Calculated properties

wurtzite GaN with Be on 16.7% of the cation sites and Ge on 16.7% of the cation sites, stress-free, one quasi-random Ga32Be8Ge8N48 cell
functional: r²SCAN+rVV10
remark: not checked against measurements
unit-cell edge length a: 3.113 angstrom
c lattice parameter: 5.069 angstrom

zinc blende Al0.75Sc0.25N with As on 8.33% of the anion sites, stress-free, one quasi-random Al36Sc12N44As4 cell
functional: DFT-PBEsol
remark: not checked against measurements
unit-cell edge length a: 4.581 angstrom

Mg-Ti co-doped h-BN-like GaN (8.33% Mg, 8.33% Ti of cation sites), constrained to be planar, pinned to the wurtzite polymorph's (0001) surface mesh, biaxial in-plane strain of +2%, cation disorder from a single Ga40Mg4Ti4N48 SQS
functional: r²SCAN+rVV10
remark: not checked against measurements
unit-cell edge length a: 3.268 angstrom
c lattice parameter: 4.749 angstrom

anatase TiO2 with 1 Nd for Ti and 1 Ta for Ti in 16 formula units, lowest arrangement found, stress-free, space group P1, the ideal anatase cell's axes a ≤ b
functional: DFT-PBEsol
remark: not checked against measurements
unit-cell edge length a: 3.778 angstrom
b lattice parameter: 3.803 angstrom
unit cell parameter c: 9.936 angstrom
V/f.u.: 35.69 Å3
maximum deviation of the cell angles from 90°: 0.6 °

Mg-doped layered hexagonal BeO (4.17% of cation sites, layers held flat), zero external stress, random alloy modelled by one Be46Mg2O48 SQS
functional: DFT (LDA)
remark: not checked against measurements
unit-cell edge length a: 2.717 angstrom
c lattice parameter: 4.683 angstrom

layered hexagonal (held flat) AlN with Mg on 25% of the cation sites and Zr on 25% of the cation sites, with the dopants filling whole columns along c, fully relaxed Al24Mg12Zr12N48 supercell
functional: r²SCAN+rVV10
remark: not checked against measurements
unit-cell edge length a: 3.458 angstrom
c lattice parameter: 4.440 angstrom

zincblende ZnO with 8.33% of the anion sites occupied by Se, fully relaxed Zn48O44Se4 supercell
functional: DFT-PBEsol
remark: not checked against measurements
unit-cell edge length a: 4.629 angstrom

layered hexagonal (held flat) Zn0.67Mg0.33O with Li on 4.17% of the cation sites and compensating vacancies on 2.08% of the O sites, stress-free, one quasi-random Zn30Mg16Li2O47 cell
functional: DFT-PBEsol
remark: not checked against measurements
unit-cell edge length a: 3.453 angstrom
c lattice parameter: 4.334 angstrom

aluminum arsenide (AlAs) (F-43m, #216), at a constant hydrostatic tensile stress of 2 GPa
functional: RPBE
lattice parameter along the a axis: 5.834 angstrom
observed: AlAs (F-43m) at ambient pressure: a = 5.661 Å (powder, Debye-Scherrer X-ray diffraction)

rock-salt MgO with 1 Ti for Mg and 2 Li for Mg in 16 formula units, lowest arrangement found, stress-free, space group I4/mmm, pseudocubic axes a ≤ b ≤ c
functional: DFT (LDA)
remark: not checked against measurements
unit-cell edge length a: 4.129 angstrom
b lattice parameter: 4.165 angstrom
unit cell parameter c: 4.165 angstrom
V/f.u.: 17.91 Å3

rutile TiO2 with 2 Ga for Ti and 1 O vacancy in 8 formula units, lowest arrangement found, (101) film clamped to the lattice of RuO2, space group P1, the ideal rutile cell's axes
functional: DFT-PBEsol
remark: not checked against measurements; for one orientation of the dopants; the film keeps a shear from its dopants' order
unit-cell edge length a: 4.606 angstrom
b lattice parameter: 4.468 angstrom
unit cell parameter c: 2.985 angstrom

cubic zinc-blende AlN with 4.17% of the cations substituted by Ga and 4.17% by Lu, zero external stress, random alloy modelled by one Al44Ga2Lu2N48 SQS
functional: DFT-PBEsol
remark: not checked against measurements
unit-cell edge length a: 4.411 angstrom

Ca+Sn co-substituted rocksalt AlN (cation-site fractions: 25% Ca, 25% Sn), zero external stress, random alloy modelled by one Al24Ca12Sn12N48 SQS
functional: DFT-PBEsol
remark: not checked against measurements
unit-cell edge length a: 4.437 angstrom

TiO2 in the rutile structure with 4 P in place of Ti and 1 vacant Ti site for every 16 formula units, lowest-energy config. found, stress = 0, SG P1, ideal rutile axes, a ≤ b
functional: DFT (LDA)
remark: not checked against measurements; the rutile cell can't hold a distortion that may lower it
unit-cell edge length a: 4.642 angstrom
b lattice parameter: 4.867 angstrom
unit cell parameter c: 2.859 angstrom
V/f.u.: 32.12 Å3
maximum deviation of the cell angles from 90°: 5.4 °

Ca+Nb co-substituted rocksalt GaN (cation-site fractions: 33.3% Ca, 16.7% Nb), zero external stress, random alloy modelled by one Ga24Ca16Nb8N48 SQS
functional: DFT-PBEsol
remark: not checked against measurements
unit-cell edge length a: 4.559 angstrom

Zn-Mo co-doped h-BN-like GaN (37.5% Zn, 12.5% Mo of cation sites), constrained to be planar, zero external stress, random alloy modelled by one Ga24Zn18Mo6N48 SQS
functional: DFT-r2SCAN
remark: not checked against measurements; an electronic state is unsure
unit-cell edge length a: 3.342 angstrom
c lattice parameter: 4.783 angstrom

Ba/Mo co-substituted Pca2₁ HfO2 (Ba on 3.12% of cation sites, Mo on 3.12% of cation sites), zero external stress, random alloy modelled by one Hf30BaMoO64 SQS
functional: DFT (LDA)
remark: not checked against measurements
unit-cell edge length a: 5.201 angstrom
unit-cell parameter b: 5.003 angstrom
c lattice parameter: 5.024 angstrom

perovskite GdScO3, (111) film at 0% biaxial strain, space group P21/c, pseudocubic axes a ≤ b ≤ c
functional: r²SCAN+rVV10
remark: not checked against measurements; functionals give different space groups
unit-cell edge length a: 3.916 angstrom
b lattice parameter: 3.986 angstrom
unit cell parameter c: 3.986 angstrom
V/f.u.: 62.20 Å3
average bond angle at anions shared by neighboring octahedra: 141.3 °
maximum deviation of the cell angles from 90°: 1.1 °

Fe-doped layered hexagonal GaN (8.33% of cation sites, layers held flat), zero external stress, random alloy modelled by one Ga44Fe4N48 SQS
functional: r²SCAN+rVV10
remark: not checked against measurements
unit-cell edge length a: 3.311 angstrom
c lattice parameter: 4.674 angstrom

cadmium-doped wurtzite ZnS (16.7% of cation sites), zero external stress, random alloy modelled by one Zn40Cd8S48 SQS
functional: DFT (LDA)
remark: not checked against measurements
unit-cell edge length a: 3.793 angstrom
c lattice parameter: 6.223 angstrom

cubic zinc-blende AlN with 4.17% of the cations substituted by Li and 4.17% by Ta, zero external stress, random alloy modelled by one Al44Li2Ta2N48 SQS
functional: DFT (LDA)
remark: not checked against measurements
unit-cell edge length a: 4.368 angstrom

SrHfO3 (perovskite, 8 f.u.) with 1 In-for-Hf and 1 Nb-for-Hf substitutions, most favorable arrangement found, cell and ions relaxed, space group P-1, referred to pseudo-cubic axes a ≤ b ≤ c
functional: r²SCAN+rVV10
remark: not checked against measurements
unit-cell edge length a: 4.064 angstrom
b lattice parameter: 4.071 angstrom
unit cell parameter c: 4.079 angstrom
V/f.u.: 67.49 Å3
average bond angle at anions shared by neighboring octahedra: 157.5 °
maximum deviation of the cell angles from 90°: 0.3 °

Ca-Hf co-doped h-BN-like AlN (16.7% Ca, 16.7% Hf of cation sites), constrained to be planar, pinned to the wurtzite polymorph's (0001) surface mesh, biaxial in-plane strain of +3%, cation disorder from a single Al32Ca8Hf8N48 SQS
functional: DFT-r2SCAN
remark: not checked against measurements
unit-cell edge length a: 3.402 angstrom
c lattice parameter: 4.507 angstrom

cation–anion codoped Pca2₁ HfO2 (Sc on 6.25% of cation sites, H on 3.12% of anion sites), zero external stress, random alloy modelled by one Hf30Sc2O62H2 SQS
functional: DFT (LDA)
remark: not checked against measurements
unit-cell edge length a: 5.172 angstrom
unit-cell parameter b: 4.974 angstrom
c lattice parameter: 5.000 angstrom